DFT results

Formula & Space group & Method & Remark & Result & measured \\
\hline
AgSbSBr$_2$ & Cmcm & r2SCAN+rVV10 & - & normalized first moment of the occupied S 3p projected density of states about the VBM -3.83 eV; bromine 4p occupation number per atom 5.4; normalized first moment of the occupied Br 4p projected density of states about the VBM -3.04 eV & - \\
ZrTiAl & Cmcm & DFT-r2SCAN & - & zirconium 4d occupation number per atom 3.2; Zr 4d-band center vs. E$_F$ (occupied states) -1.57 eV; titanium 3d occupation number per atom 2.8; Ti 3d-band center vs. E$_F$ (occupied states) -1.11 eV; aluminum 3p occupation number per atom 2.4; Al 3p-band center vs. E$_F$ (occupied states) -2.26 eV & - \\
Ni$_2$MnS$_4$ & Imma & DFT-r2SCAN & - & mean atoms-in-molecules (AIM) basin volume for Ni 11.1 Å^3; mean atoms-in-molecules (AIM) basin volume for Mn 9.2 Å^3; mean atoms-in-molecules (AIM) basin volume for S 20.0 Å^3 & - \\
BaLa$_2$O$_2$ & I4/mmm & r2SCAN+rVV10 & - & volume dependence of the magnetic moment, ∂ln m/∂ln V -0.31; bulk modulus (K) 28.4 GPa & - \\
Nb$_2$VIn & P4/mmm & DFT-r2SCAN & - & interband ε$_2$ at 0.5 eV 41; interband ε$_2$ at 0.75 eV 34; interband ε$_2$ at 1 eV 32; interband ε$_2$ at 1.25 eV 35; interband ε$_2$ at 1.5 eV 35; interband ε$_2$ at 2 eV 29 & - \\
Zr$_6$IrN$_4$ & Cmcm & DFT-r2SCAN & - & L* value 80; color coordinate a* 0.00; b* coordinate in CIELAB colour space 11; colour coordinate C* (CIELAB) 11 & - \\
CuAsO$_4$ & C2/c & DFT-r2SCAN & - & electron density-of-states effective mass 6.0 m_e; electron effective density of states (Nc) at 300 K 3.7e+20 per cm³; spacing of the two lowest CBs 0.08 eV; hole mass 4.2 m_e; DOS effective mass m*$_{DOS}$ (holes) 5.5 m_e; effective DOS N$_v$ (T = 300 K) 3.2e+20 per cm³ & - \\
Pt (platinum) & - & DFT-r2SCAN & metallic, and in good metals electrons carry most of the heat & electron thermal conductivity k$_e$ at 300 K (WF law) 79 W m⁻¹ K⁻¹; B/G 5.43; longitudinal sound velocity 4.00 km/s; transverse wave speed c$_T$ 1.54 km/s; average acoustic velocity 1.74 km/s; T$_{Debye}$ 209 K; minimum lattice thermal conductivity κ$_{min}$ 0.64 W m⁻¹ K⁻¹ & longitudinal speed of sound = 3.96 km/s (polycrystal, 293 K), transverse speed of sound = 1.67 km/s (polycrystal, 293 K), mean speed of sound = 1.933 km/s (Debye average of CRC Handbook measured speeds), Debye temperature = 240 K (compiled low-temperature limit) \\
FrK2PdF5 & P4/mbm & DFT-r2SCAN & - & mean atoms-in-molecules (AIM) basin volume for Fr 36.5 Å^3; mean atoms-in-molecules (AIM) basin volume for K 18.7 Å^3; mean atoms-in-molecules (AIM) basin volume for Pd 19.1 Å^3; mean atoms-in-molecules (AIM) basin volume for F 15.4 Å^3 & - \\
YRh$_2$Ir & R$\bar{3}$m & DFT-r2SCAN & - & C$_{abs}$/V of a small sphere in water (400–700 nm) 12 μm²/μm³; C$_{abs}$/V of a small sphere in water (700–1350 nm) 3.0 μm²/μm³ & - \\
Ba$_3$Al$_2$Se$_6$ & C2/c & r2SCAN+rVV10 & - & B/G 1.92; longitudinal sound velocity 3.49 km/s; transverse wave speed c$_T$ 1.94 km/s; average acoustic velocity 2.16 km/s; T$_{Debye}$ 207 K; minimum lattice thermal conductivity κ$_{min}$ 0.42 W m⁻¹ K⁻¹ & - \\
BaTiNb$_2$O$_8$ & C2/m & DFT-r2SCAN & - & Ti quadrupolar coupling constant C$_Q$ (absolute value) 20.3 MHz; highest nuclear quadrupole resonance frequency of titanium 4.35 MHz; principal EFG component V$_{zz}$ at the Nb site 3.66 ×10²¹ V/m²; EFG asymmetry (Nb) 0.11; Nb quadrupolar coupling constant C$_Q$ (absolute value) 28.3 MHz; highest nuclear quadrupole resonance frequency of niobium 4.72 MHz & - \\
Y$_6$ZnAl$_5$ & Cmmm & DFT-r2SCAN & - & unscreened free-electron (Drude) plasma energy 3.35 eV; lowest of the three principal unscreened plasma energies 3.17 eV; position of the lowest plasmon resonance 13.50 eV; Q$_{LSP}$ (−ε′/ε″) at 633 nm 0.04; solar absorptance of an opaque sample 43 %; visible transmittance T$_{vis}$ at a film thickness of 10 nm 17 % & - \\
TcSCl$_3$ & P1 & r2SCAN+rVV10 & - & formation energy from the elements -0.8 eV atom⁻¹ & - \\
La$_3$Pt$_4$Ga$_4$ & Immm & DFT-r2SCAN & - & first-neighbor distance r(Pt–Ga) 2.62 Å; first-neighbor distance r(La–Pt) 3.02 Å & - \\
HfZrAl$_2$ & P4/mmm & DFT-r2SCAN & - & DOS at E$_F$ with SOC 0.67 per eV per atom; cohesive energy with SOC 5.13 eV atom⁻¹ & - \\
Cs$_2$AgBiI$_6$ (caesium silver bismuth iodide) & Fm$\bar{3}$m & r2SCAN+rVV10 & - & formation energy from the elements -1.0 eV atom⁻¹ & - \\
NaU$_3$O$_8$ & P$\bar{6}$2m & r2SCAN+U & - & splitting between the top valence band and the next same-spin band 0.07 eV & - \\
RbNaInF$_5$ & C2/c & DFT-r2SCAN & - & effective mass of electrons 0.62 m_e & - \\
CaPd$_2$Al$_4$ & P4$_2$/mnm & DFT-r2SCAN & - & mean atoms-in-molecules (AIM) basin volume for Ca 13.5 Å^3; mean atoms-in-molecules (AIM) basin volume for Pd 31.9 Å^3; mean atoms-in-molecules (AIM) basin volume for Al 11.5 Å^3 & - \\
LuRhF$_7$ & P2$_1$ & DFT-HSE06 & - & maximum magnitude of the atomic-sphere moment μ(Rh) 0.60 μ_B & - \\
Mg2Pd5SnSi2 & P4/mbm & DFT-r2SCAN & - & real part of the dielectric constant at a wavelength of 633 nm -9.3; imaginary relative permittivity (2nk) at 633 nm 15 & - \\
Ti$_7$Cr$_6$ & C2/m & DFT-r2SCAN & - & net magnetization 0.0 Bohr magnetons per atom & - \\
C$_{11}$H$_{16}$N$_6$O$_6$ & P$\bar{1}$ & r2SCAN+rVV10 shifted to the HSE06 gap & - & long-wavelength index of refraction 1.72; electronic contribution to the dielectric constant 2.95; n(589 nm) 1.76; zero-frequency electronic birefringence Δn(0) 0.397; optical birefringence at 589 nm 0.442; Abbe no. 26 & - \\